crystal; symmetry; system; functional; remark; result; lab value
2H-SiC; -; ε_[0001] = -0.5%, uniaxial; DFT (LDA); -; volume 10 Å^3/atom; unstrained SiC (P63mc): volume 10.34 Å³/atom (diffraction)
tetragonal B2 Mn1 Mo1; I4_1md; -; DFT (LDA); -; magnetic moment per atom 0.4 μB per atom; -
rhombohedral In1 Li1 Te2; R3m; -; DFT-r2SCAN; -; enthalpy of formation -0.7 eV atom⁻¹; -
PdAu7; Cmmm; -; PET-OMAD-S (machine-learned potential); -; incompressibility 167 GPa; -
orthorhombic N2 Ta1 W1; Imm2; under biaxial strain of +0.5% in the (001) plane; DFT (LDA); -; calculated energy band gap 0.0 eV; -
tetragonal Ba2 O6 Ru1 Sn1; P4/mmm; -; MACE-MPA-0 (machine-learned potential); -; "shear modulus (VRH average) 74.04 GPa; Young's modulus (Voigt–Reuss–Hill average) 189.2 GPa; elastic stiffness constant C11 231.4 GPa; elastic stiffness constant C12 99.11 GPa; elastic stiffness constant C13 95.96 GPa; elastic stiffness constant C33 231.5 GPa"; -
AuGaO2; P4mm; -; DFT (LDA); doubtful; density of states within about 0.2 eV of the Fermi energy 0.337 states/eV per atom; -
O3-NaCoO2; R-3m; at 5 gigapascals; LDA (VWN); -; harmonic average of the effective mass of holes over crystal directions 3.410 m_e; -
monoclinic Ge3 Ir1 Pd3 Pt2; Pm; under biaxial strain of +3% in the (010) plane; DFT-r2SCAN; -; "density of states within about 0.2 eV of the Fermi energy 0.351 states/eV per atom; average in-plane normal stress (+ tensile, − compressive) 3.912 GPa"; -
Cu2ZnSnS4; I-4; -2.4% biaxial strain in the (001) plane, other dimensions held; DFT-r2SCAN; -; "average nearest-neighbor distance 2.283 angstrom; shortest center-to-vertex distance in the S coordination polyhedron 2.259 angstrom; longest S bond length in the first coordination shell 2.409 angstrom"; -
sellaite (MgF2); -; -; DFT-PBE; -; "lattice parameter a 4.697 angstrom; c-axis length 3.094 angstrom; D_calc 3.031 g cm⁻³; average nearest-neighbor distance 2.016 angstrom"; a = 4.64, c = 3.06 Å (rutile), density 3.14 g/cm³ (sellaite)
LaGe2TaO8; I-4m2; -; HSE06@PBE; -; calculated direct gap Eg,dir 4.908 eV; -
ferroelectric LiTaO3; R3c; under biaxial strain of -4.5% in the (0001) plane; PET-OMat-S (machine-learned potential); -; volume 10 Å^3/atom; unstrained LiTaO3 (R3c): volume 10.57 Å³/atom (293 K, diffraction)
hexagonal Al1 Ru3 Si1 Y1; P6_3/mmc; -; MACE-MPA-0 (machine-learned potential); -; elastic stiffness constant C44 72.08 GPa; -
trigonal As1 Ga3 P2; P3m1; -; PW91; -; calculated energy band gap 1.3 eV; -
HfSi2N4; Imma; -; GFN1-xTB (tight binding); -; calculated energy band gap 0.8 eV; -
rhombohedral ordered Sn0.125Si0.875C; R3m; -; DFT-PBE; -; volume 11 Å^3/atom; -
orthorhombic Li3 P1 S2 Se2; Fmm2; -; DFT (LDA); doubtful: it relaxed to a cell whose proportions differ from the given one's by over 8%; calculated direct gap Eg,dir 1.254 eV; -
cubic As2 Ni1; Fm-3m; -; DFT-PBEsol; -; "lattice parameter a 5.782 angstrom; D_calc 7.167 g cm⁻³; average nearest-neighbor distance 2.504 angstrom; shortest center-to-vertex distance in the Ni coordination polyhedron 2.504 angstrom; longest Ni bond length in the first coordination shell 2.504 angstrom"; As2 Ni1 (rammelsbergite, Pnnm): density 7.091 g/cm³ (X-ray density)
IrAl3; Pm-3m; -; DFT-PBEsol; -; "polycrystalline Poisson's ratio ν (Hill average) 0.325; longitudinal sound velocity vl (polycrystalline) 5.641 km/s; shear sound speed (polycrystalline) 2.870 km/s; Debye temperature ΘD from the average sound velocity 395.0 K"; -
orthorhombic Cu1 Mn1 Ni2; Cmmm; ε_[100] = +1%, uniaxial; DFT (LDA); -; "maximum site-projected spin moment 2.623 μB; energy relative to the unstrained structure 0.714 meV/atom; tension-positive uniaxial stress 2.113 GPa"; -
CdSnSe2; P4mm; -; rev-vdW-DF2; -; "D_calc 5.948 g cm⁻³; average nearest-neighbor distance 2.772 angstrom; lattice parameter a 5.249 angstrom; c-axis length 3.942 angstrom; mean Se-site bond distance (CN = 4) 2.835 angstrom"; -
tetragonal Cu1 Mo1; P4/nmm; at the lattice parameters of TiCu; DFT-PBEsol; -; "average nearest-neighbor distance 2.535 angstrom; mean Mo-site bond distance (CN = 14) 2.810 angstrom"; -
Sn2N2S; P63/mmc; -; DFT-r2SCAN; -; lowest zone-center optical phonon frequency (negative if imaginary) -86.23 cm⁻¹; -
trigonal La3 Ni5 O14 Si1; P3; -; PBE+U; -; volume 13 Å^3/atom; -
monoclinic ordered MoSe0.25S1.75; Cm; under biaxial strain of +2.25% in the (001) plane; MACE-MPA-0+D3(BJ) (machine-learned potential); doubtful: this method may have relaxed the cell to another structure than the given one; "energy relative to the unstrained structure 3.527 meV/atom; average in-plane normal stress (+ tensile, − compressive) 2.645 GPa"; -
VPt7Si5Ge3; Pm; -; DFT-PBEsol; -; mean V-site bond distance (CN = 10) 2.624 angstrom; -
BN; -; sheet, -1% biaxial strain in its plane; PET-OMat-S (machine-learned potential); without LO-TO splitting; top zone-centre optical mode 1393 cm⁻¹; -
hexagonal Co1 Pd3; P6_3/mmc; at the lattice parameters of CoNi3; DFT (LDA); -; magnetic moment per atom 0.7 μB per atom; unstrained Co1 Pd3 (phase not stated): saturation moment per atom 0.84 μB
rhombohedral perovskite CsGeI3; -; +1% biaxial strain parallel to (11-20), zero out-of-plane strain; HSE06@PBE; -; calculated direct gap Eg,dir 1.139 eV; unstrained CsGeI3 (R3m): band gap 1.51 eV (20 K, band-edge photoluminescence peak)
SmS; Fm-3m; -2% uniaxial strain along [110]; DFT-PBEsol; -; magnetic moment per atom 2.9 μB per atom; -
trigonal ordered ZnS0.5Te0.5; P3m1; -; DFT-PBEsol; -; volume 23 Å^3/atom; -